DFT results

We ran PBE on PdPtGe (Pm, no. 6) (-1.6% biaxial strain in the (010) plane) and found that its distance from Pt to its farthest first-shell neighbor is 3.004 angstrom and its relative change in the (010) interplanar spacing is 2.835 %.
We ran PBEsol on a 2D sheet of PbS (on the lattice of SnS) (remark: doubtful) and found that its E_vac − E_VBM is 4.19 eV.
Measurements on GeS (Pnma) find a volume of 20.48 Å³/atom (diffraction). When rock salt GeS is calculated with PBE, the cell volume per atom is 19.9 Å³/atom.
When Au₂Ni₃Sn₂ (C2/m, no. 12) is calculated with PBE, the a-axis lattice constant is 12.04 angstrom, the unit-cell edge length b is 4.051 angstrom, the c-axis lattice parameter is 5.282 angstrom, the crystal density is 10.96 g/cm^3, the nearest-neighbor distance averaged over all atoms is 2.595 angstrom and the β (conventional cell) is 108.2 deg.
We ran MS2 on a 2D sheet of Bi₃SbTe₆ and found that its electron affinity χ is 4.36 eV.
We ran LAK on NaCrP2S7 (C2) and found that its largest local magnetic moment (spin contribution) is 2.960 μB.
We ran MACE-MPA-0 (machine-learned potential) on NbAlN2 (P-3m1) (-2.4% biaxial strain in the (0001) plane) and found that its E(ε) − E(0) is 24.31 meV atom⁻¹ and its average of the two in-plane principal stresses (tension taken as positive) is -17.36 GPa.
We ran PBE+D3(BJ) on 1T-SnSSe and found that its crystal density is 5.315 g/cm^3, its nearest-neighbor distance averaged over all atoms is 2.640 angstrom, its a-axis lattice constant is 3.749 angstrom, its c-axis lattice parameter is 5.898 angstrom and its average distance from the Sn site to its 6 nearest neighbors is 2.654 angstrom.
When Sc₂InGaN₄ (I4/mmm, no. 139) (+1.5% biaxial strain in the (001) plane) is calculated with PBE, the theoretical direct band gap is 0.393 eV.
When Ag₂Cu₂OS (Cmm2, no. 35) (-1% uniaxial strain along [100]) is calculated with PBE, the theoretical band gap Eg is 0.59 eV.
When KSbO3 (R-3) is calculated with HSE06, the theoretical band gap Eg is 4.58 eV.
As measured, unstrained MnPt (P4/mmm) has a volume of 14.66 Å³/atom (diffraction). We ran PBE on L10 MnPt (+1% biaxial strain in the (001) plane) (remark: doubtful: the run may have ended in a false, metastable or unconverged electronic or spin state) and found that its cell volume per atom is 15.0 Å³/atom.
We ran r2SCAN on Mg4FeGaO7 (P63/mmc) and found that its largest local magnetic moment (spin contribution) is 4.180 μB.
When ordered Hf₀.₂₅Zr₀.₇₅Se₂ (P1, no. 1) is calculated with SevenNet-l3i5 (machine-learned potential), the heat of formation is -1.22 eV/atom.
We ran PBEsol on Pb₆S₃SeTe₂ (P3m1, no. 156) and found that its crystal density is 6.527 g/cm^3, its nearest-neighbor distance averaged over all atoms is 2.929 angstrom, its a-axis lattice constant is 5.202 angstrom, its c-axis lattice parameter is 18.17 angstrom and its average distance from the Pb site to its 4 nearest neighbors is 2.985 angstrom.
When ordered In₀.₂Ga₀.₈Sb (I4̄, no. 82) is calculated with r2SCAN, the cell volume per atom is 29.9 Å³/atom.